Simulation summary

[hybrid DFT (HSE06)] cubic BaF2 (Fm-3m), at 5 GPa: computed E_g^dir = 9.330 eV [observed: BaF2 (Fm-3m) at ambient pressure: smallest direct gap 11.0 eV (far-UV reflectance)]
[GW (G0W0@PBE)] trigonal ScInN2 (P3m1), +2.4% biaxial strain in the (0001) plane: computed E_g^dir = 1.896 eV
[DFT-PBE] cubic ZnO (F-43m): computed E_g^dir = 0.616 eV [observed: band gap 3.27 eV (zinc blende)]
[HSEsol] trigonal AlB2N2P (P3m1), -3% biaxial strain in the (0001) plane (remark: doubtful: the gap is so narrow that the bands may be crossed or inverted): computed E_g^dir = 2.268 eV
[PBE0@PBE] cubic Li2O (Fm-3m), at 2.5 GPa: computed E_g^dir = 8.016 eV
[HSE06@PBE] cubic K3Bi (Fm-3m), on the lattice of K3Sb: computed E_g^dir = 0.993 eV
[mBJ] MoSi2-type OsAl2: computed E_g^dir = 1.298 eV
[PBE+D3] hexagonal ZnS, at 2.5 GPa: computed E_g^dir = 2.405 eV [observed: ZnS (2H, P63mc) at ambient pressure: band gap 3.91 eV (2 K, gap at Gamma)]
[SCAN] rhombohedral LaGaO3: computed E_g^dir = 4.425 eV [observed: LaGaO3 (orthorhombic perovskite, Pnma): band gap 4.4 eV]
[HSE06@PBE] Cs2AgBiCl6 double perovskite (Fm-3m), at 2 GPa: computed E_g^dir = 3.851 eV
[GW (G0W0@PBEsol)] MgO, +2% biaxial strain in the (110) plane, other dimensions held: computed E_g^dir = 6.688 eV [observed: unstrained MgO (Fm-3m): band gap 7.77 eV]
[DFT-PBEsol] CaAl2Si2-type BaCd2As2: computed E_g^dir = 0.292 eV [observed: band gap 0.73 eV (powder, photoluminescence)]
[hybrid DFT (HSE06)] MgZn2O3 (I4/mmm), -0.75% uniaxial strain along [001]: computed E_g^dir = 4.470 eV [observed: MgZn2O3 (alloy, P63mc): band gap 3.99 eV (film, optical transmission)]
[GW (G0W0@PBE)] tetragonal CdZnSe2 (P-4m2): computed E_g^dir = 1.567 eV [observed: CdZnSe2 (alloy, F-43m): band gap 2.1 eV (experimental value quoted from Adachi's 2009 compilation)]
[PBE0@PBE] scheelite-type NaO4I (I41/a): computed E_g^dir = 4.694 eV
[DFT (r2SCAN)] tetragonal Na2HgO2 (I4/mmm): computed E_g^dir = 2.141 eV